Computed values

Within GGA-PBE, trigonal CoPtNi (P3m1, no. 156) is found to have an enthalpy of formation of 0.0 eV per atom.
Within PBE+D3(BJ), trigonal GeSSe (P3m1, no. 156) is found to have an enthalpy of formation of -0.2 eV per atom.
tetragonal Ag<sub>7</sub>Au<sub>5</sub>In<sub>2</sub>Sn<sub>2</sub> (I-42m, no. 121) was studied in revPBE (remark: doubtful: it includes the strain energy of another functional's geometry), where its enthalpy of formation equals 0.0 eV per atom.
An atomically thin sheet of rhombohedral PbZnSe<sub>2</sub> (R3m, no. 160) (1L) was studied in PBE+D3(BJ), where its enthalpy of formation equals -0.3 eV per atom.
Within GGA-PBE, HfZrN2 (P-6m2) (remark: doubtful: it includes the strain energy of another functional's geometry) is found to have an enthalpy of formation of -1.7 eV per atom.
Within revTPSS, cubic Rb<sub>2</sub>SnI<sub>6</sub> is found to have an enthalpy of formation of -1.0 eV per atom.
monoclinic Ge<sub>3</sub>Si<sub>5</sub> (Cm, no. 8) was studied in GGA-PBE (remark: doubtful: it includes the strain energy of another functional's geometry), where its enthalpy of formation equals 0.0 eV per atom.
trigonal NaCuCl<sub>2</sub> (P3m1, no. 156) was studied in PET-OMAD-S+D3(BJ) (machine-learned potential), where its enthalpy of formation equals -1.0 eV per atom.
Within SevenNet-0 (machine-learned potential), HfTi4N5 (Immm) is found to have an enthalpy of formation of -1.8 eV per atom.
Within GGA-PBEsol, monoclinic Hf<sub>2</sub>Ti<sub>4</sub>C<sub>3</sub>N<sub>3</sub> (Cm, no. 8) is found to have an enthalpy of formation of -1.4 eV per atom.
Within LDA, orthorhombic FeNiTlTeS (C222<sub>1</sub>, no. 20) (remark: not the ground state; doubtful: it includes the strain energy of another functional's geometry) is found to have an enthalpy of formation of -0.2 eV per atom.
Y4AsO4Cl (P2/m) was studied in SevenNet-l3i5+D3(BJ) (machine-learned potential), where its enthalpy of formation equals -3.1 eV per atom.
trigonal K<sub>2</sub>PtF<sub>6</sub> (P-3m1, no. 164) was studied in r²SCAN (remark: doubtful: it includes the strain energy of another functional's geometry), where its enthalpy of formation equals -2.4 eV per atom. Measurements on it find a formation enthalpy of -2055 kJ/mol (at 298 K, by solution calorimetry).
Within SevenNet-0 (machine-learned potential), MnP-type PdGe (Pnma) is found to have an enthalpy of formation of -0.5 eV per atom.
hexagonal NbMoN<sub>2</sub> (P-6m2, no. 187) was studied in PET-OMAD-S (machine-learned potential), where its enthalpy of formation equals -0.9 eV per atom.
Within SCAN, orthorhombic Al<sub>3</sub>Sb<sub>2</sub>P (Cmc2<sub>1</sub>, no. 36) (remark: doubtful: it includes the strain energy of another functional's geometry) is found to have an enthalpy of formation of -0.4 eV per atom.
Within PBE+D3(BJ), trigonal BiTeI (P3m1, no. 156) is found to have an enthalpy of formation of -0.5 eV per atom. When it is measured, the formation enthalpy is -82.58 kJ/mol (298 K, EMF data of Aliev and Babanly 2008).
cubic LiAlH<sub>4</sub> (P-43m, no. 215) was studied in LDA (remark: doubtful: it includes the strain energy of another functional's geometry), where its enthalpy of formation equals -0.2 eV per atom. In the lab, LiAlH4 (P21/c) shows a formation enthalpy of -116.3 kJ/mol (298.15 K).
Within GGA-PBE, Ti3CN2 (I4/mmm) (remark: doubtful: it includes the strain energy of another functional's geometry) is found to have an enthalpy of formation of -1.5 eV per atom.
monoclinic Bi<sub>2</sub>S<sub>2</sub>Se (P2/m, no. 10) was studied in PBE+D3(BJ), where its enthalpy of formation equals -0.5 eV per atom.
Within r²SCAN+D3(BJ), monoclinic Ti<sub>2</sub>Sn<sub>3</sub>Se<sub>10</sub> (C2/m, no. 12) is found to have an enthalpy of formation of -0.7 eV per atom.
Within revTPSS, La2Pd4Ga3Al3 (P6/mmm) (remark: doubtful: it includes the strain energy of another functional's geometry) is found to have an enthalpy of formation of -0.8 eV per atom.
Mg2Cd2Zn2S5O (Cm) was studied in GGA-PBE, where its enthalpy of formation equals -1.0 eV per atom.
monoclinic Mg<sub>2</sub>Zn<sub>3</sub>CdO<sub>6</sub> (Cm, no. 8) was studied in GGA-PBE, where its enthalpy of formation equals -1.7 eV per atom.
Within GGA-PBEsol, orthorhombic AuCuSn<sub>2</sub> (Imm2, no. 44) is found to have an enthalpy of formation of -0.1 eV per atom.
rhombohedral Tl<sub>3</sub>VSe<sub>3</sub>S (R3m, no. 160) was studied in TPSS (remark: doubtful: it includes the strain energy of another functional's geometry), where its enthalpy of formation equals -0.5 eV per atom.
Within AM05, orthorhombic In<sub>3</sub>PSb<sub>2</sub> (Pmm2, no. 25) (remark: doubtful: it includes the strain energy of another functional's geometry) is found to have an enthalpy of formation of -0.1 eV per atom.
rhombohedral InScAlGaO<sub>6</sub> (R3, no. 146) was studied in GGA-PBE, where its enthalpy of formation equals -2.4 eV per atom.
hexagonal ReRu<sub>3</sub> (P6<sub>3</sub>/mmc, no. 194) was studied in GGA-PBEsol, where its enthalpy of formation equals -0.1 eV per atom.
Within GGA-PBE, trigonal GaBP<sub>2</sub> (P3m1, no. 156) is found to have an enthalpy of formation of -0.1 eV per atom.
Within PET-OMat-S (machine-learned potential), tetragonal Cs<sub>2</sub>Li<sub>2</sub>BrCl<sub>3</sub> (P-4m2, no. 115) is found to have an enthalpy of formation of -2.0 eV per atom.
Within LDA, rhombohedral KScO<sub>2</sub> (R-3m, no. 166) is found to have an enthalpy of formation of -3.1 eV per atom.